zirconium oxide (ZrO2) in C2/m by optPBE-vdW → volume 15.2 Å³ per atom [experiment: ZrO2 (P21/c): volume 11.74 Å³/atom (diffraction)]
RhCu2Al3 intermetallic in P-3m1 by HSE03+SOC → computed band gap Eg 0.00 eV